formula & space group & case & measured & theory & calculated band gap [eV] \\
\hline
orthorhombic In3Ga2AlN6 & No. 25 & - & - & B3PW91 & 1.98 \\
monoclinic K2Cd2STe2 & No. 12 & - & - & GW (G0W0 from r²SCAN) & 2.78 \\
tetragonal FeMn3Al2 & No. 123 & - & - & r²SCAN+rVV10 & 0.00 \\
PbLa2SnO6 & R3 & - & - & r2SCAN & 3.11 \\
CdZn4Te5 & R3m & - & - & LDA & 1.00 \\
monoclinic In2Ga2PSbN2 & No. 6 & - & - & PBEsol+D3(BJ) & 0.00 \\
orthorhombic titanium diselenide (TiSe2) & No. 60 & - & TiSe2 (1T, normal (undistorted) phase, P-3m1): band gap 0.08 eV (single crystal, ARPES) & HSE06 & 0.55 \\
trigonal CsZnSbCl6 & No. 149 & - & - & HSE06 & 4.23 \\
FeSi & Pm-3m & at 9 GPa & FeSi (cubic, P213) at ambient pressure: band gap 0.06 eV (approximate, below 100 K; gap closes at higher temperature) & GW (G0W0 from PBEsol) & 0.00 \\
orthorhombic SrLaAuSTe2 & No. 63 & - & - & r2SCAN & 1.09 \\
In6AlN6Sb & R3m & - & - & HSE06 & 0.00 \\
rhombohedral Nb2B & No. 166 & - & - & HSE12s & 0.00 \\